DFT results

HfZrO4 [P-4m2], -1.2% biaxial strain in the (001) plane by BLYP => energy relative to the unstrained structure 5.882 meV atom⁻¹, average in-plane stress (tensile positive) -6.415 GPa
SnGeO4 [Cmmm], +2.4% uniaxial strain along [010] by rigid-ion Morse (force field) => lowest optical phonon frequency at Γ (imaginary shown as negative) 153.0 cm^-1
IrRhAl2 [P4/mmm] by WC => calculated E_gap 0.00 eV
PbF2 [Fm-3m], biaxially strained by +2.4% in the (001) plane by PBEsol => hole effective mass (harmonic mean over directions) 3.323 m₀, energy relative to the unstrained structure 6.363 meV atom⁻¹, average in-plane stress (tensile positive) 2.806 GPa
CoMo [Pm-3m], cell parameters taken from WMo by PBEsol => average DOS within approximately ±0.2 eV of the Fermi level 1.451 states/eV per atom, spin polarization near EF -13.37 %, maximum spin magnetic moment on a single atom 1.792 Bohr magnetons
half-Heusler TiCoSb by LDA+U+SOC (remark: without LO-TO splitting) => ω_max(Γ) 266 cm^-1 [experimental value: highest zone-centre phonon = 264 cm⁻¹ (half-Heusler, 300 K, Raman spectroscopy)]
FePd [R-3m], spins alternating (0001) planes by PBE => average DOS within approximately ±0.4 eV of the Fermi level 1.027 states/eV per atom, maximum spin magnetic moment on a single atom 2.876 Bohr magnetons [experimental value: FePd (CuAuI type, P4/mmm): ordered moment = 2.85 μB (for Fe)]
La2O2Sb2Se3S, free-standing 2D crystal by PBE (remark: doubtful) => VBM depth below vacuum 4.72 eV
PbSi4C4Sn [P3m1], biaxially strained by +0.8% in the (0001) plane by LDA => cell volume per atom 14.3 A^3/atom
W2TeO9 [Cmmm] by LDA => calculated E_gap 0.27 eV
In3Ga2AlP6 [C222], cell parameters taken from In3Ga2AlAs6 by PBEsol => average nearest-neighbor distance ⟨dNN⟩ 2.510 Å, average P-site bond length (4 nearest neighbors) 2.545 Å
W4SSe7 [Pm], biaxially strained by -0.5% in the (001) plane by PBE+D3(BJ) => cell volume per atom 19.4 A^3/atom